Crystal	Space group	System	measured	Method	Remark	Result
ordered Sn0.125Si0.875	P3m1, trigonal	biaxial ε_∥ = +1.2%, (0001) plane	-	revTPSS	-	density of states within about 0.2 eV of the Fermi level 0.084 states/eV per atom
O6SeSnSr	P312, trigonal	constrained to the SrSnTeO6 lattice	-	PBEsol	-	lowest optical phonon at the zone centre (negative if imaginary) 106.7 cm⁻¹; mean electronic relative permittivity 3.758; long-wavelength refractive index (mean over directions) 1.939; birefringence (extraordinary less ordinary index) -0.253
AlPt	P4/mmm, tetragonal	-	AlPt (cubic chiral B20 (FeSi type), P213): band gap = 0 eV (metallic, no gap)	vdW-DF-C09	-	calculated band gap 0.00 eV
CoTa2	I4/mcm, tetragonal	biaxial ε_∥ = -2%, (110) plane	-	PBEsol	doubtful: the average over energy may be far from the value at the Fermi level itself, and can even change the other way	density of states within about 0.2 eV of the Fermi level 0.821 states/eV per atom
CuGeAsTe	R3m	-	-	HSE12s	-	density of states within about 0.2 eV of the Fermi level 0.177 states/eV per atom; mean Fermi velocity 4.480 10⁵ m/s
Al2LaSc	P4/mmm, tetragonal	-	-	PET-OMat-S (machine-learned potential)	-	lowest optical phonon at the zone centre (negative if imaginary) 110.6 cm⁻¹
CoFe7N2	I4/mmm, tetragonal	-	-	PBEsol	-	elastic Debye temperature 538.2 K
GePtZr	F-43m, cubic	-	-	PET-OMat-S (machine-learned potential)	-	lowest optical phonon at the zone centre (negative if imaginary) 167.2 cm⁻¹
Ga7NP6	I-4m2, tetragonal	-	-	PBEsol	-	hole mass (harmonic mean over directions) 0.208 m_e
NiB4	R-3m	-	-	r2SCAN	without LO-TO splitting	top optical phonon 967 cm⁻¹
Bi2O6PbTi	R3, rhombohedral	-	-	HSE06	-	calculated band gap 3.24 eV
GeLaZn	P6/mmm, hexagonal	-	-	MS2	-	energy of formation -0.55 eV per atom
Cd2AgAu5	I4/mmm	-	-	PET-OMAD-S (machine-learned potential)	-	energy of formation -0.13 eV per atom
AuNi2Pt3	P4/mmm, tetragonal	5 GPa	-	LDA	-	net moment 0.22 μB per atom
SiTa	Pnma, orthorhombic	-	-	PBEsol	without LO-TO splitting	top optical phonon 442 cm⁻¹
HfO6VW	P2, monoclinic	-	-	HSE06	-	energy of formation -2.48 eV per atom
Ga4SbPBi2	I-4	-	-	r2SCAN	-	lowest optical phonon at the zone centre (negative if imaginary) 48.58 cm⁻¹
Al2N4SnZn	I-4, tetragonal	-	-	MACE-MPA-0 (machine-learned potential)	-	lowest optical phonon at the zone centre (negative if imaginary) 163.7 cm⁻¹
AsMo3P2	P-6m2, hexagonal	-	-	LDA	-	density of states within about 0.2 eV of the Fermi level 0.429 states/eV per atom
molybdenum dinitride	P-6m2, hexagonal	biaxial ε_∥ = +2.25%, (0001) plane	-	MACE-MPA-0+D3(BJ) (machine-learned potential)	-	energy relative to the unstrained cell 11.30 meV/atom; mean in-plane stress, positive in tension 7.427 GPa
Nb3In	Cmmm	-	-	r2SCAN	-	density 8.656 g/cm³; mean distance to the nearest neighbour 2.883 Å; lattice constant a 3.490 Å; lattice constant b 4.590 Å; lattice constant c 9.424 Å; shortest distance from In to another atom 2.883 Å
K2PtS2	Cmc2_1, orthorhombic	1 GPa	-	PBEsol	-	lowest optical phonon at the zone centre (negative if imaginary) 22.40 cm⁻¹; mean electronic relative permittivity 5.470; long-wavelength refractive index (mean over directions) 2.339
ReSTe	P-6m2	-	-	r²SCAN+rVV10	without LO-TO splitting	top optical phonon 392 cm⁻¹
ordered Sn0.5Ge2.5C	R3m, rhombohedral	biaxial ε_∥ = -0.75%, (0001) plane	-	PET-OMAD-S (machine-learned potential)	-	energy relative to the unstrained cell 1.067 meV/atom; mean in-plane stress, positive in tension -1.283 GPa
AlGeSrZn2	I4mm, tetragonal	-	-	MS-PBEl	-	volume 20.7 Å³ per atom
Cu3LaO6Y2	C2/m, monoclinic	-	-	r2SCAN	doubtful	hole mass (harmonic mean over directions) 2.498 m_e
Pd5Sn	C2/m, monoclinic	biaxial ε_∥ = +1.5%, (010) plane	-	HSE12s	-	density of states within about 0.2 eV of the Fermi level 0.355 states/eV per atom; energy relative to the unstrained cell 2.119 meV/atom; mean in-plane stress, positive in tension 1.459 GPa
Co3Si	Fm-3m	-	-	r2SCAN	-	lowest optical phonon at the zone centre (negative if imaginary) 261.7 cm⁻¹
Mn2Fe	C2/c	-	-	HSE03	-	volume 10.0 Å³ per atom
MgZr3	Pmmn, orthorhombic	-	-	MS-PBEl	-	density of states within about 0.2 eV of the Fermi level 0.938 states/eV per atom
AlN2Ti	I4_1/amd, tetragonal	-	-	HSE06	-	density of states within about 0.2 eV of the Fermi level 0.203 states/eV per atom
Hf2S4Se2Ti	Cm, monoclinic	-	-	rVV10	-	bulk modulus 39 GPa